1. rock-salt barium oxide, at a pressure of 6 GPa: r2SCAN cell volume per atom 19.9 Å^3/atom
2. rock-salt potassium bromide in Fm-3m: PBEsol cell volume per atom 35.2 Å^3/atom; vs experimental value: volume = 35.69 Å³/atom (diffraction)
3. delafossite InCuO2 in R-3m: PBEsol lowest zone-centre optic mode frequency (negative when imaginary) 123.5 cm^-1, lattice thermal conductivity at room temperature, averaged over x, y and z 26.91 W/m-K, in-plane (⊥ c) lattice thermal conductivity at room temperature 24.17 W/m-K, phonon thermal conductivity along the c-axis at room temperature 32.38 W/m-K, isotopically pure lattice thermal conductivity κ_pure at room temperature, averaged over x, y and z 27.52 W/m-K
4. RuCu in P-6m2: PET-MAD-S 1.6 (machine-learned potential) E_form 0.29 eV per atom
5. zinc-blende cadmium telluride in F-43m: PBEsol hole conductivity effective mass (directional harmonic mean) 0.136 m0, polycrystalline shear modulus in the Voigt-Reuss-Hill approximation 13.89 GPa, VRH Young's modulus 37.48 GPa, elastic stiffness coefficient c11 52.61 GPa, elastic stiffness coefficient c12 35.93 GPa, elastic stiffness coefficient c44 19.55 GPa; vs experimental value: hole mass = 0.72 mₑ (of the heavy hole), shear modulus = 14 GPa (polycrystal, 298 K), Young's modulus = 37 GPa (zincblende), C11 = 53.3 GPa (zinc blende), C12 = 36.8 GPa (cubic, single crystal), C44 = 19.9 GPa (cubic, single crystal)
6. YSc3Sb4 in Pm-3m: PET-OMAD-S (machine-learned potential) polycrystalline shear modulus in the Voigt-Reuss-Hill approximation 35.31 GPa, VRH Young's modulus 90.40 GPa, maximum phonon frequency at Γ (simulation cell) 207.5 cm^-1, energy relative to the composition-weighted average of YSb and ScSb in their Fm-3m forms 27.74 meV/atom, Poisson's ratio (Hill) 0.280, polycrystalline longitudinal sound velocity 4.481 km/s
7. zinc-blende BeSe in F-43m, -1.5% uniaxial strain along [111]: PBEsol cell parameter a 5.118 Å, mass per unit volume 4.360 g cm⁻³, average nearest-neighbor distance 2.203 Å, shortest center-to-vertex distance in the Be coordination polyhedron 2.203 Å, d_max from Be to its first coordination shell 2.221 Å, ⟨ε_⊥⟩ 0.267 %; vs experimental value: unstrained BeSe (sphalerite, F-43m): a = 5.13 Å, density = 4.315 g/cm³
8. Cu3Sn in Pm-3m: PBE cell volume per atom 14.6 Å^3/atom; vs experimental value: Cu3Sn (Cmcm): volume = 14.29 Å³/atom (293 K, diffraction)
9. B2NP in P-4m2: PBEsol (remark: doubtful: the gap is so narrow that the bands may be inverted) electron effective mass 0.23 m0
10. TaMo3 in P4/mmm: r2SCAN phonon-limited basal-plane resistivity at room temperature 4.569 μΩ cm, phonon-limited electrical resistivity ρ_c at room temperature 4.512 μΩ cm, λ 0.249, mean free path of electrons at room temperature 18.98 nm
11. orthorhombic SiS2 in Ibam: GW (G₀W₀@PBE) calculated band gap 4.33 eV
12. antifluorite lithium telluride: PBEsol electron effective mass 0.34 m0
13. NaCl-type zirconium monophosphide: PBEsol cell parameter a 5.236 Å, mass per unit volume 5.655 g cm⁻³, average nearest-neighbor distance 2.618 Å; vs experimental value: a = 5.27 Å (NaCl type), density = 5.43 g/cm³ (α, X-ray)
14. B2 KCl in Pm-3m: PBEsol0 calculated minimum direct band gap 7.310 eV; vs experimental value: KCl (Fm-3m): band gap = 8.4 eV (direct)
15. rock-salt yttrium monoselenide in Fm-3m: r2SCAN Θ_D (elastic) 284.6 K
16. B3 aluminum phosphide, [001] axis strained uniaxially by +2%: PBEsol electron effective mass 0.32 m0